The (100) surface of In2GaP3 [I-4m2] (6.1 Å film) was studied in PBE+D3(BJ), where its theoretical bandgap equals 0.42 eV.

NbTaLi$_{2}$O$_{6}$ [R$\bar{3}$] was studied in HSE06@PBE, where its theoretical bandgap equals 4.73 eV.

Within PBE+D3(BJ), ordered Sn$_{0.5}$Si$_{0.5}$O$_{2}$(100) surface [P2$_{1}$] (9.3 Å thin film) is found to have a theoretical bandgap of 2.56 eV.

KRbSn2O3 [R-3m] was studied in PBE0, where its theoretical bandgap equals 2.39 eV.

Within HSE06@PBE, stishovite (SiO2) [P42/mnm] is found to have a theoretical bandgap of 7.54 eV. In experiments on it, the optical gap is 8.75 eV (single crystal, 290 K, optical absorption threshold).

B2NP [P3m1] was studied in DFT-HSE06, where its theoretical bandgap equals 1.20 eV.

The (001) surface of rock-salt RbCl [Fm-3m] (10.0 Å film) was studied in DFT-PBE, where its theoretical bandgap equals 4.68 eV. In experiments on bulk RbCl (Fm-3m), the band gap is 8.29 eV.

Within HSE06@PBE, BaCdSbF [P4/nmm] is found to have a theoretical bandgap of 0.84 eV.

Within revPBE, a nanosheet of MoSSe [P$\bar{3}$m1] (2-layer slab) is found to have a theoretical bandgap of 1.21 eV. Experimentally, MoSSe (Janus 1H monolayer, P3m1) has an optical gap of 1.75 eV (monolayer, 77 K, photoluminescence).

Within HSE06@PBE, Zn$_{6}$SeTe$_{5}$(100) surface [C2] (12.7 Å thin film) is found to have a theoretical bandgap of 2.45 eV.

The (110) surface of CrMnTe2 [P4/mmm] (8.6 Å film) was studied in DFT-PBE, where its theoretical bandgap equals 0.00 eV.

Within optB86b-vdW, tetragonal W2CaBaO8 [I-4] is found to have a theoretical bandgap of 4.21 eV.